Calculated properties

1. SnSb2Te4 [R-3m], sheet, 2 layers: DFT-HSE06 calculated bandgap energy 0.66 eV
2. InGaP2 [P3m1], neutral In vacancy (site 1 of 2), 32-atom cell: DFT (LDA) calculated widest gap in the density of states around E_F 0.512 eV, calculated occupied-unoccupied gap 0.000 eV [measured: undoped Ga0.5In0.5P (alloy, F-43m): band gap 1.9 eV (298 K, direct, random alloy (disordered Ga/In))]
3. copper indium diselenide (CuInSe₂) [R3m, #160], (112̄0)-oriented surface, 6.1 Å film: DFT-PBEsol ionization potential 4.87 eV [measured: CuInSe2 (I-42d): ionisation energy 5.65 eV (single crystal, (011) face, photoelectron spectroscopy)]
4. CdHgTe2 [P3m1], (11-20) surface, 4.6 Å film: DFT-PBEsol surface energy 0.17 J/m2
5. B2 RuTi [Pm3̄m, #221], Va_Ti× center, 32-atom cell, Ti-rich: revTPSS (remark: doubtful: it includes the strain energy of another functional's geometry) formation enthalpy 4.54 eV
6. Ge₇Si₃ [R3m, #160], Va_Ge× center (site 5 of 7), 30-atom cell, Si-rich: DFT-PBE (remark: doubtful) formation enthalpy 2.35 eV
7. W₂V, film, in (001) orientation,, about 13 Å thick ({110} on the underlying cubic axes), with Re for the outermost W: DFT-PBEsol E_vac − E_F 4.79 eV
8. GaInN₂ [P4̄m2, #115], Va_Ga× center, 32-atom cell: DFT-PBEsol avg. 1NN radial relaxation around the defect (+ outward, − inward) 0.333 Å, greatest distance moved by any host atom 0.336 Å